Computed values

Q: What does PBE give for NbMo3C2N2 [P3m1]?
A: The elastic stiffness coefficient c33 is 742.5 GPa, the elastic stiffness coefficient c44 is 231.3 GPa, the polycrystalline Poisson's ratio ν (Hill average) is 0.227, the v_L (polycrystal) is 8.534 km/s, the isotropic aggregate V_S is 5.069 km/s and the elastic Debye temperature θ_D is 763.0 K.

Q: What does PBEsol give for ThSbSe [P4/nmm] (at the lattice parameters of ThSbTe)?
A: The elastic stiffness coefficient c33 is 98.75 GPa, the elastic stiffness coefficient c44 is 29.57 GPa, the polycrystalline Poisson's ratio ν (Hill average) is 0.271, the v_L (polycrystal) is 3.290 km/s, the isotropic aggregate V_S is 1.845 km/s and the elastic Debye temperature θ_D is 199.3 K.

Q: What does PBE+D3(BJ) give for ordered WS0.5Se1.5 [P-3m1]?
A: The elastic stiffness coefficient c33 is 67.38 GPa, the elastic stiffness coefficient c44 is 22.52 GPa and the polycrystalline Poisson's ratio ν (Hill average) is 0.193.

Q: What does PBEsol give for CdCsCl3 [R3m] (at the lattice parameters of CsGeCl3)?
A: The elastic stiffness coefficient c33 is 45.15 GPa, the elastic stiffness coefficient c44 is 15.70 GPa, the polycrystalline Poisson's ratio ν (Hill average) is 0.288, the v_L (polycrystal) is 3.474 km/s, the isotropic aggregate V_S is 1.896 km/s and the elastic Debye temperature θ_D is 203.8 K.

Q: What does PBEsol give for ordered Cd0.5Zn0.5S [R3m]?
A: The elastic stiffness coefficient c33 is 123.2 GPa, the elastic stiffness coefficient c44 is 20.94 GPa, the polycrystalline Poisson's ratio ν (Hill average) is 0.342, the v_L (polycrystal) is 4.666 km/s, the isotropic aggregate V_S is 2.288 km/s and the elastic Debye temperature θ_D is 273.3 K.

Q: What does BLYP give for RuZrC [P-62m]?
A: The elastic stiffness coefficient c33 is 356.5 GPa and the elastic stiffness coefficient c44 is 108.0 GPa.

Task: estimate the r2SCAN+rVV10 result for WMoS4 [P-6m2].
Answer: elastic stiffness coefficient c33 48.57 GPa, elastic stiffness coefficient c44 15.74 GPa and polycrystalline Poisson's ratio ν (Hill average) 0.216

Task: estimate the PBE result for NaMgAs [P63/mmc].
Answer: elastic stiffness coefficient c33 14.06 GPa, elastic stiffness coefficient c44 21.29 GPa, polycrystalline Poisson's ratio ν (Hill average) 0.232, v_L (polycrystal) 4.121 km/s, isotropic aggregate V_S 2.434 km/s and elastic Debye temperature θ_D 281.7 K

Q: What does optB88-vdW give for ordered Hf0.5Ti0.5S2 [P-3m1]?
A: The elastic stiffness coefficient c33 is 45.59 GPa, the elastic stiffness coefficient c44 is 12.22 GPa and the polycrystalline Poisson's ratio ν (Hill average) is 0.226.

Task: estimate the PBE result for ordered MgS0.5Se0.5 [P-4m2].
Answer: elastic stiffness coefficient c33 62.85 GPa, elastic stiffness coefficient c44 26.02 GPa, polycrystalline Poisson's ratio ν (Hill average) 0.342, v_L (polycrystal) 5.275 km/s, isotropic aggregate V_S 2.588 km/s and elastic Debye temperature θ_D 296.3 K

Task: estimate the PBE result for InAlN2 [P3m1].
Answer: elastic stiffness coefficient c33 316.3 GPa and elastic stiffness coefficient c44 61.67 GPa

Experimentally, MgGeO3 (R-3) has a longitudinal speed of sound of 7.97 km/s (ilmenite structure, polycrystal) and a transverse speed of sound of 4.21 km/s (ilmenite structure, polycrystal).
Task: estimate the PBE+D3(BJ) result for ilmenite-type MgGeO3 [R-3].
Answer: elastic stiffness coefficient c33 271.7 GPa, elastic stiffness coefficient c44 80.66 GPa, polycrystalline Poisson's ratio ν (Hill average) 0.256, v_L (polycrystal) 7.782 km/s, isotropic aggregate V_S 4.455 km/s and elastic Debye temperature θ_D 681.9 K

In the lab, Se (P3121) shows a C33 of 83.6 GPa (single crystal), a C44 of 14.9 GPa (hexagonal, single crystal, 300 K), a Poisson's ratio of 0.27 (trigonal, isotropic value calculated from elastic data), a longitudinal speed of sound of 3350 m/s (293 K) and a Debye temperature of 152 K. In the lab, Se (amorphous) shows a transverse speed of sound of 0.96 km/s (290 K).
Task: estimate the PBE result for Se [P3121] (remark: doubtful: it relaxed to a cell whose proportions differ from the given one's by over 8%).
Answer: elastic stiffness coefficient c33 72.54 GPa, elastic stiffness coefficient c44 14.57 GPa, polycrystalline Poisson's ratio ν (Hill average) 0.197, v_L (polycrystal) 2.147 km/s, isotropic aggregate V_S 1.319 km/s and elastic Debye temperature θ_D 141.0 K

As measured, CdTe (F-43m) has a Debye temperature of 158 K. As measured, CdTe (zincblende, F-43m) has a Poisson's ratio of 0.41, a longitudinal speed of sound of 3.4 km/s (300 K) and a transverse speed of sound of 1.7 km/s (300 K).
Task: estimate the LDA result for wurtzite CdTe.
Answer: elastic stiffness coefficient c33 78.02 GPa, elastic stiffness coefficient c44 11.30 GPa, polycrystalline Poisson's ratio ν (Hill average) 0.369, v_L (polycrystal) 3.303 km/s, isotropic aggregate V_S 1.503 km/s and elastic Debye temperature θ_D 157.0 K

Experiment gives Au (Fm-3m) a Poisson's ratio of 0.4 (298 K) and a transverse speed of sound of 1.2 km/s (polycrystal, 295 K). Experiment gives Au (fcc, Fm-3m) a Debye temperature of 170 K. Experiment gives Au (phase not stated) a longitudinal speed of sound of 3.24 km/s (plate (bulk) velocity).
Q: What does BLYP give for hcp Au [P63/mmc]?
A: The elastic stiffness coefficient c33 is 168.7 GPa, the elastic stiffness coefficient c44 is 21.44 GPa, the polycrystalline Poisson's ratio ν (Hill average) is 0.412, the v_L (polycrystal) is 2.946 km/s, the isotropic aggregate V_S is 1.139 km/s and the elastic Debye temperature θ_D is 142.7 K.

Q: What does PBE give for Na2Cs2PBr [P4mm]?
A: The elastic stiffness coefficient c33 is 16.57 GPa, the elastic stiffness coefficient c44 is 4.33 GPa, the polycrystalline Poisson's ratio ν (Hill average) is 0.279, the v_L (polycrystal) is 2.561 km/s, the isotropic aggregate V_S is 1.417 km/s and the elastic Debye temperature θ_D is 141.4 K.

When NbLiO3 (R3c) is measured, the C33 is 245 GPa (single crystal), the C44 is 60 GPa (single crystal), the Poisson's ratio is 0.258 (trigonal, single crystal, 293 K, Hill average of single-crystal constants, adiabatic, resonance), the longitudinal speed of sound is 6.57 km/s (acoustic velocity for backward Brillouin scattering), the transverse speed of sound is 3.777 km/s (trigonal, single crystal, 293 K, Hill average of single-crystal constants, adiabatic, resonance) and the Debye temperature is 569.2 K (293 K, from elastic constants, Hill average from single-crystal elastic constants, resonance).
Q: What does PBE give for ferroelectric NbLiO3?
A: The elastic stiffness coefficient c33 is 213.9 GPa, the elastic stiffness coefficient c44 is 45.73 GPa, the polycrystalline Poisson's ratio ν (Hill average) is 0.273, the v_L (polycrystal) is 6.261 km/s, the isotropic aggregate V_S is 3.500 km/s and the elastic Debye temperature θ_D is 523.2 K.

Experiment gives SiO2 (P3221) a C33 of 107.2 GPa (α-quartz, 298 K, constant electric field), a C44 of 57.94 GPa (α-quartz, single crystal, 298 K), a longitudinal speed of sound of 5970 m/s (quartz, mean over crystal orientations), a transverse speed of sound of 4.05 km/s (Voigt-Reuss-Hill average of measured elastic constants) and a Debye temperature of 602 K (hexagonal, from elastic constants, from elastic data).
Q: What does PBEsol give for α-quartz SiO2 [P3221]?
A: The elastic stiffness coefficient c33 is 88.64 GPa, the elastic stiffness coefficient c44 is 52.48 GPa, the v_L (polycrystal) is 5.649 km/s, the isotropic aggregate V_S is 3.914 km/s and the elastic Debye temperature θ_D is 540.3 K.

Task: estimate the LDA result for ordered ZnS0.5Te0.5 [R3m].
Answer: elastic stiffness coefficient c33 125.4 GPa, elastic stiffness coefficient c44 25.46 GPa, polycrystalline Poisson's ratio ν (Hill average) 0.303, v_L (polycrystal) 4.479 km/s, isotropic aggregate V_S 2.382 km/s and elastic Debye temperature θ_D 279.0 K

Q: What does r2SCAN give for Pb3S2Se [P-3m1]?
A: The elastic stiffness coefficient c33 is 84.39 GPa, the elastic stiffness coefficient c44 is 48.49 GPa, the polycrystalline Poisson's ratio ν (Hill average) is 0.265, the v_L (polycrystal) is 3.613 km/s, the isotropic aggregate V_S is 2.042 km/s and the elastic Debye temperature θ_D is 224.5 K.

Task: estimate the r2SCAN result for rhombohedral CsGeI3.
Answer: elastic stiffness coefficient c33 13.76 GPa, elastic stiffness coefficient c44 5.77 GPa, polycrystalline Poisson's ratio ν (Hill average) 0.225, v_L (polycrystal) 2.038 km/s, isotropic aggregate V_S 1.214 km/s and elastic Debye temperature θ_D 113.2 K

Q: What does PBEsol give for IrScSb [P-62m]?
A: The elastic stiffness coefficient c33 is 232.2 GPa, the elastic stiffness coefficient c44 is 42.61 GPa, the polycrystalline Poisson's ratio ν (Hill average) is 0.345, the v_L (polycrystal) is 4.667 km/s, the isotropic aggregate V_S is 2.272 km/s and the elastic Debye temperature θ_D is 286.8 K.

Q: What does PBEsol give for SnCdO2 [I4mm]?
A: The elastic stiffness coefficient c33 is 166.5 GPa, the elastic stiffness coefficient c44 is 19.83 GPa and the polycrystalline Poisson's ratio ν (Hill average) is 0.384.

Q: What does BLYP give for ordered CsBr0.5I0.5 [P4/mmm]?
A: The elastic stiffness coefficient c33 is 22.02 GPa and the elastic stiffness coefficient c44 is 2.99 GPa.

Experimentally, unstrained Mg2CaSb2 (P-3m1) has a longitudinal speed of sound of 4.33 km/s (polycrystal) and a transverse speed of sound of 2.716 km/s (polycrystal).
Q: What does r2SCAN give for Mg2CaSb2 [P-3m1] (at the lattice parameters of CaMg2Bi2)?
A: The elastic stiffness coefficient c33 is 64.45 GPa, the elastic stiffness coefficient c44 is 25.09 GPa, the polycrystalline Poisson's ratio ν (Hill average) is 0.202, the v_L (polycrystal) is 4.355 km/s, the isotropic aggregate V_S is 2.663 km/s and the elastic Debye temperature θ_D is 281.5 K.

Task: estimate the PBE+D3(BJ) result for ordered ZrS0.5Se0.75Te0.75 [P3m1].
Answer: elastic stiffness coefficient c33 36.89 GPa, elastic stiffness coefficient c44 8.09 GPa and polycrystalline Poisson's ratio ν (Hill average) 0.314

Q: What does PBE+D3(BJ) give for Ti4S2Se3Te3 [P3m1]?
A: The elastic stiffness coefficient c33 is 45.02 GPa, the elastic stiffness coefficient c44 is 6.67 GPa and the polycrystalline Poisson's ratio ν (Hill average) is 0.373.

Experiment gives WSe2 (2H, P63/mmc) a C33 of 52.1 GPa (few layers, 300 K, Raman spectroscopy with linear chain analysis) and a C44 of 18.6 GPa (few layers, 300 K, Raman spectroscopy with linear chain analysis).
Q: What does LDA give for 2H-WSe2 [P63/mmc]?
A: The elastic stiffness coefficient c33 is 77.83 GPa, the elastic stiffness coefficient c44 is 26.97 GPa and the polycrystalline Poisson's ratio ν (Hill average) is 0.196.

Q: What does optB88-vdW give for PtK2H4 [I4/mmm]?
A: The elastic stiffness coefficient c33 is 37.79 GPa, the elastic stiffness coefficient c44 is 9.35 GPa, the polycrystalline Poisson's ratio ν (Hill average) is 0.289, the v_L (polycrystal) is 2.888 km/s, the isotropic aggregate V_S is 1.574 km/s and the elastic Debye temperature θ_D is 200.0 K.

Task: estimate the PBE result for LiNaS [P63/mmc].
Answer: elastic stiffness coefficient c33 32.58 GPa, elastic stiffness coefficient c44 22.41 GPa, polycrystalline Poisson's ratio ν (Hill average) 0.224, v_L (polycrystal) 5.683 km/s, isotropic aggregate V_S 3.391 km/s and elastic Debye temperature θ_D 426.0 K

As measured, PtHg (phase not stated) has a Debye temperature of 206 K (from two-phase Hg63Pt37 sample, Mössbauer recoil-free fraction).
Q: What does PBEsol give for PtHg [P4/mmm]?
A: The elastic stiffness coefficient c33 is 218.1 GPa, the elastic stiffness coefficient c44 is 47.49 GPa, the polycrystalline Poisson's ratio ν (Hill average) is 0.395, the v_L (polycrystal) is 3.495 km/s, the isotropic aggregate V_S is 1.457 km/s and the elastic Debye temperature θ_D is 189.8 K.

Measurements on CdS (P63mc) find a C33 of 91.83 GPa (B4 (α-ZnS type), 300 K) and a C44 of 14.58 GPa (wurtzite, single crystal, 300 K, adiabatic).
Task: estimate the LDA result for wurtzite CdS [P63mc].
Answer: elastic stiffness coefficient c33 101.7 GPa and elastic stiffness coefficient c44 15.47 GPa